Simulation summary

According to revTPSS, HgZnSeTe (Pmm2) has a volume of 28.6 Å³/atom. According to MACE-MPA-0 (machine-learned potential), GaFe3C (Pm-3m) has a volume of 10.8 Å³/atom. At the PET-OMat-S (machine-learned potential) level, δ-TaN shows a volume of 10.8 Å³/atom. In experiments on TaN (P6/mmm), the volume is 11.28 Å³/atom (diffraction). At the PBE level, Ni3Cu3Sb2 (Pmm2) shows a volume of 14.2 Å³/atom. At the r²SCAN level, MnLiAs (P4/nmm) shows a volume of 17.4 Å³/atom. At the PET-OMat-S (machine-learned potential) level, AlGa2In3N6 (P3m1) (uniaxial [11-20] strain of -1.5%) shows a volume of 13.6 Å³/atom. According to PBEsol, PbAgAs (P4_2/mmc) has a volume of 27.3 Å³/atom. According to PBE, Ga3In2AlN6 (Cm) (uniaxial [100] strain of +1.5%) has a volume of 13.0 Å³/atom. According to rev-vdW-DF2, alpha-SnPbF4 has a volume of 16.2 Å³/atom. At the PBEsol level, AlFeBi2O6 (Fm-3m) shows a volume of 10.6 Å³/atom. At the MEAM (force field) level, B2 MnNi (uniaxial [111] strain of -1.5%) shows a volume of 11.6 Å³/atom. Experiment gives unstrained MnNi (Pm-3m) a volume of 13.23 Å³/atom (diffraction). At the LDA level, K2Cs (P6_3/mmc) (remark: doubtful) shows a volume of 75.0 Å³/atom. When K2Cs (P63/mmc) is measured, the volume is 87.50 Å³/atom (diffraction). At the PBEsol level, Al4In3P3As4 (R3m) (+0.8% equibiaxial strain in (0001)) shows a volume of 24.2 Å³/atom. According to rev-vdW-DF2, MoWS2Te2 (P-6m2) has a volume of 21.3 Å³/atom. According to r2SCAN+rVV10, Pd4HfTe5Se5 (P3m1) has a volume of 23.5 Å³/atom. At the PBEsol level, zinc-blende ZrC shows a volume of 16.0 Å³/atom. Measurements on ZrC (Fm-3m) find a volume of 12.98 Å³/atom (298 K, diffraction).